Calculated properties

[rev-vdW-DF2] IrS2 (space group Pa-3): D(E) averaged from about 0.4 eV below to about 0.4 eV above EF = 0.666 states/eV per atom
[PBE+D3(BJ)] NaLiBa₂Sb₂ (space group P6̄2m): harmonic mean of the directional hole effective masses = 0.215 mₑ
[EAM (force field)] purple plague (AuAl2) (space group Fm-3m), +1% uniaxial strain along [111], other dimensions held (remark: without LO-TO splitting): highest Γ-point phonon frequency = 191 cm⁻¹
[rev-vdW-DF2] GeF2 (space group P212121): computed band gap = 4.08 eV
[PBE] Cu₂InAlO₄ (space group P3̄m1), (0001) plane strained biaxially by -1.6% (remark: doubtful): harmonic mean of the directional hole effective masses = 3.425 mₑ
[r2SCAN+D3(BJ)] InAu₃O₂ (space group Pmma): D(E) averaged from about 0.4 eV below to about 0.4 eV above EF = 0.178 states/eV per atom
[HSEsol] ZrSSe, nanosheet (remark: doubtful): E_vac − E_CBM = 4.98 eV
[PBEsol] Hf4AgCu (space group C2/m), -1% uniaxial strain along [001]: mean atomic volume = 18.9 A^3/atom
[PBEsol] ZnGaPS (space group R3m): lattice parameter a = 3.818 angstrom, unit-cell edge length c = 18.74 angstrom, crystal density = 4.171 g/cm3, mean nearest-neighbour (NN) spacing = 2.331 angstrom
[r2SCAN] Ba₂HfPbO₆ (space group P4/mmm), -1.2% [001] uniaxial strain: elastic strain energy = 1.723 meV/atom, uniaxial stress σ (positive in tension) = -3.088 GPa
[revPBE] ordered Sn₀.₂Ge₀.₈S (space group R3m): harmonic mean of the directional hole effective masses = 0.216 mₑ
[PBE+D3(BJ)] ordered GaSe₀.₇₅S₀.₂₅ (space group P3m1) (remark: doubtful): crystal density = 4.814 g/cm3
[SevenNet-l3i5 (machine-learned potential)] W₂CoPt (space group Pmm2) (remark: without LO-TO splitting): highest Γ-point phonon frequency = 205 cm⁻¹
[PBE] W6CdSiSe6 (space group P-6): ΔEf = -0.02 eV/atom
[PBE] Y3InN4 (space group R-3m), -2.4% biaxial strain in the (0001) plane: lattice parameter a = 3.375 angstrom, unit-cell edge length c = 33.57 angstrom, crystal density = 6.583 g/cm3, mean nearest-neighbour (NN) spacing = 2.392 angstrom, shortest bond length from Y to its first coordination sphere = 2.378 angstrom, distance from Y to its farthest first-shell neighbor = 2.423 angstrom
[PBE] V₂Al (space group P4₂/mnm), -3.6% (001) biaxial strain, out-of-plane dimension fixed: computed band gap = 0.00 eV
[PET-OMat-S (machine-learned potential)] SrZrZn₄Sb₄ (space group P2/m), (001) plane strained biaxially by +3%: elastic strain energy = 5.673 meV/atom, average in-plane stress (tensile positive) = 1.307 GPa
[HSE06@PBE] In₈Te₃Se₃S₂ (space group Pm), (001) plane strained biaxially by -1%: computed min. direct gap = 1.105 eV
[r2SCAN] WAl₄ (space group Cm), -0.5% [001] uniaxial strain: distance from Al to its farthest first-shell neighbor = 3.296 angstrom
[PBE] α-Al₂O₃ (space group R3̄c), at 15 GPa (remark: without LO-TO splitting): highest Γ-point phonon frequency = 782 cm⁻¹ [lab value: Al2O3 (corundum, R-3c) at ambient pressure: highest zone-centre phonon 751 cm⁻¹ (ceramic, Raman backscattering)]
[PBEsol] Hf₂AuCuSi₄ (space group P4̄m2), (110) plane strained biaxially by +0.8%: mean atomic volume = 15.7 A^3/atom
[AM05] α-Zr (space group P6₃/mmc): D(E) averaged from about 0.2 eV below to about 0.2 eV above EF = 1.006 states/eV per atom
[PBEsol] VCoSi (space group Pnma): distance from Co to its farthest first-shell neighbor = 2.256 angstrom
[PBE] ordered Mg₀.₇₅Zn₀.₂₅Se (space group P4̄3m): mean atomic volume = 26.1 A^3/atom